Computed values

Crystal; Space group; System; Functional; Remark; Result; measured
(100) perovskite magnesium metagermanate surface; -; 5.1 Å film; PBEsol; -; calculated minimum vertical band gap 2.271 eV; bulk MgGeO3 (Pbca): optical gap 5.68 eV (polycrystal, 295 K, diffuse reflectance)
HfSn₂ intermetallic; -; (0001) surface slab, about 13 Å thick; PBEsol; -; work function φ 4.06 eV; -
(100) ZnCd₂S₂Se surface; I4̄m2; 8.1 Å film; HSE06@PBE; -; calculated minimum vertical band gap 2.436 eV; -
TiTaAl₂ intermetallic; C2/m; substitutional lead on the aluminum site (Pb_Al) (next to 4 Al, 5 Ta and 3 Ti), 1 in 18; LDA; -; near-Fermi-level density of states (DOS, window half-width ≈ 0.4 eV) 0.586 states/eV per atom; -
LiCsBrCl; P4/nmm; -; PET-OMat-S (machine-learned potential); -; "C44 5.01 GPa; maximum zone-centre vibrational frequency of the computational cell 374.4 cm^-1; ΔH_mix relative to CsLiBr₂ (P4/nmm) and CsLiCl₂ (P4/nmm) 10.18 meV/atom; isotropic Poisson ratio (VRH) 0.322"; -
BeGeAs₂; P3m1; neutral hydrogen interstitial (Hᵢ), 36-atom cell, from the pure elements; PBEsol; -; formation enthalpy 0.84 eV; -
hafnium molybdenum nitride HfMoN₂; P6̄m2; substitutional zirconium on the hafnium site (Zr_Hf), 1 in 9; PET-MAD-S 1.6 (machine-learned potential); -; substitution energy E_sub 0.04 eV; -
In6AlP2As5; P1; neutral As vacancy (site 4 of 5), 28-atom cell, from the pure elements; MACE-MPA-0+D3(BJ) (machine-learned potential); -; formation enthalpy 1.81 eV; -
gallium aluminum oxide GaAlO₃; Cc; (010) surface, 5.6 Å film; r2SCAN+rVV10; -; calculated minimum vertical band gap 3.729 eV; GaAlO3 (alloy, R-3c): band gap 6.45 eV (film, XPS energy-loss onset)
ThGeTe; I4/mmm; -; PBEsol; -; ΔEf -1.03 eV/atom; -
zinc tungstate; C2/c; 2D form, 3 layers; vdW-DF-cx; -; CBM depth below vacuum 4.55 eV; -
In3AlGaP5; Cm; (010) surface, 6.0 Å film; r2SCAN+rVV10; -; specific surface energy 0.97 J/m²; -
ZrHf₂SeS₅; -; 2D form; PBEsol; -; mixing energy relative to isostructural Hf₂ZrS₆ and Hf₂ZrSe₆ sheets -1.091 meV/atom; -
Hg3S2Te; P3m1; In substituting for Hg (next to 3 S and 1 Te), 1 in 12; PET-OMat-S+D3(BJ) (machine-learned potential); -; substitution energy E_sub -0.74 eV; -
zinc indium telluride; I4̄; neutral indium vacancy (V_In) (site 2 of 2), 35-atom cell; PBEsol; -; "mean outward displacement of first-shell atoms from the defect site -0.659 Å; largest displacement of a host atom 1.015 Å"; -
(101) tetragonal zirconium oxysulfide surface; P4/nmm; 9.3 Å film; PBE; doubtful: it includes the strain energy of another functional's geometry; specific surface energy 1.16 J/m²; -
HgGeSe2; Pmn21; (100) surface, 9.8 Å film; HSE06; -; calculated minimum vertical band gap 1.088 eV; -
(111) fcc cobalt surface; -; 4.0 Å film; PBE; -; work function φ 5.05 eV; Co (fcc, Fm-3m): work function 5 eV
Zn₂MgS₂Se; P3m1; -; PBEsol; -; calculated band gap 1.73 eV; -
GaSBr; Pmmn; -; LDA; -; ΔEf -0.94 eV/atom; -
CdSe2O5; C2/c; (001) surface, 10.4 Å film; PBEsol+D3; -; calculated band gap 3.05 eV; -
titanium cobalt palladium germanide Ti₃CoPd₂Ge₃; Amm2; -; revTPSS; doubtful: it includes the strain energy of another functional's geometry; ΔH_mix relative to TiPdGe (P31m) and TiCoGe (P31m) 12.06 meV/atom; -
gallium(III) sulfide; R3̄c; -; HSE06@PBE; -; calculated band gap 1.14 eV; Ga2S3 (Cc): band gap 2.8 eV
Mo₉B₅P; C2/m; far pair; LDA; doubtful: it includes the strain energy of another functional's geometry; binding energy Eb of the defect pair (negative for attraction) -0.098 eV; -
Al2AsSb; R3m; (11-20) surface, 8.5 Å film; MACE-MPA-0 (machine-learned potential); -; specific surface energy 0.52 J/m²; -
(110) CsCl-type rubidium chloride surface; -; 13.7 Å film; PET-OMat-S+D3(BJ) (machine-learned potential); -; specific surface energy 0.29 J/m²; -
hafnium titanium sulfide Hf₂TiS₆; C2/m; -; PBE+D3(BJ); -; atomic volume 20.4 Å³ per atom; -
Y2TaNbO8; P-1; -; SevenNet-0+D3(BJ) (machine-learned potential); doubtful: the cell and its end members may not have kept one structure; ΔH_mix relative to YNbO₄ (P21/c) and YTaO₄ (P21/c) -0.025 meV/atom; -
Sb₂SeSTe; P2/m; 2D form, 3 layers; PBE+D3(BJ); -; cleavage energy 0.40 J/m²; -
Sc2Ta2GaAs; F222; -; PW91; doubtful: it includes the strain energy of another functional's geometry; ΔEf -0.51 eV/atom; -
chalcopyrite copper aluminum diselenide; I4̄2d; neutral interstitial aluminum (Alᵢ), 32-atom cell; PBEsol; -; largest displacement of a host atom 2.270 Å; -
BaSiN₂; Cmce; -; HSE06@PBE; -; calculated minimum vertical band gap 4.243 eV; band gap 4.1 eV (powder, diffuse reflectance)